DFT results

HSEsol run on HfTiS4 (I-4m2, tetragonal), (100) biaxial strain, ε = +0.5% finished: theoretical minimum direct band gap = 0.948 eV
Stillinger-Weber (force field) run on WMoS4, 2D sheet, +0.8% uniaxial strain along the shortest lattice vector finished: total energy per atom referenced to zero strain = 0.614 meV per atom, uniaxial stress as force per unit width (positive for tension) = 0.867 N/m
SCAN run on H2NiO2 (P3m1) (remark: not the ground state; doubtful: it includes the strain energy of another functional's geometry) finished: E − E(P-3m1) = 256.7 meV per atom
DFT-PBE run on Co2Si (P63/mmc, hexagonal) (remark: doubtful) finished: formation energy per atom = -0.4 eV/atom; vs experiment: Co2Si (Pnma): formation enthalpy -27.6 kcal/mol, or -0.399 eV/atom (298 K, listed as formation energy)
DFT-PBEsol run on HfW4C5 (R-3m), on the lattice of HfTa4C5 (remark: doubtful) finished: D(E) averaged from about 0.2 eV below to about 0.2 eV above EF = 0.427 states/eV per atom
vdW-DF run on W3Ta3PtAg (Pmmm, orthorhombic), (001) biaxial strain, ε = -2.25% finished: theoretical bandgap = 0.0 eV
DFT (LDA) run on Pd4SiGe3 (Pm, monoclinic), P = 10 GPa finished: mean atomic volume = 14 A^3/atom
DFT (LDA) run on ScI3 (P-31m, trigonal) finished: K0 = 15 GPa
DFT-PBEsol run on hexagonal diamond Si (P63/mmc, hexagonal), +1% strain applied along the [1-100] axis (remark: without LO-TO splitting) finished: top zone-centre optical mode = 501 1/cm; vs experiment: unstrained Si (4-layer polytype, P63/mmc): highest zone-centre phonon 516 cm⁻¹ (powder, Raman at room temperature)
DFT-PBEsol run on Ge2Si (P3m1), +1.5% uniaxial strain along [11-20], other dimensions held (remark: doubtful: the gap is so narrow that the bands may be inverted) finished: harmonic mean of the directional hole effective masses = 0.072 m_e
PW91 run on CoRh4Al5 (P4/m, tetragonal) finished: D(E) averaged from about 0.2 eV below to about 0.2 eV above EF = 0.301 states/eV per atom
DFT-PBEsol run on Tl2Ga2SeTe3 (Fmm2, orthorhombic), +0.75% strain applied along the [100] axis finished: lattice parameter a = 6.710 Å, lattice parameter b = 11.59 Å, c = 11.73 Å, mass per unit volume = 7.356 g/cm^3, average nearest-neighbour interatomic distance = 2.757 Å, d_min(Tl–first shell) = 3.355 Å
GFN1-xTB (tight binding) run on α-Ti (P63/mmc), +1% biaxial strain in the (0001) plane, other dimensions held finished: total energy per atom referenced to zero strain = 4.795 meV per atom, avg. in-plane stress (+ = tension) = 3.562 GPa
GW (G0W0 from PBE) run on BN (F-43m), +2% biaxial strain in the (001) plane finished: theoretical bandgap = 5.5 eV; vs experiment: unstrained BN (cubic, F-43m): band gap 6.4 eV
DFT (r2SCAN) run on Ca6BiSiN2 (Fm-3m, cubic) finished: mass per unit volume = 3.719 g/cm^3, average nearest-neighbour interatomic distance = 2.616 Å, lattice parameter a = 9.665 Å, Bi-site bond length averaged over the 12 nearest neighbours = 3.417 Å
r²SCAN+rVV10 run on Zr2CN (P-3m1) (remark: doubtful: it includes the strain energy of another functional's geometry) finished: formation energy per atom = -1.6 eV/atom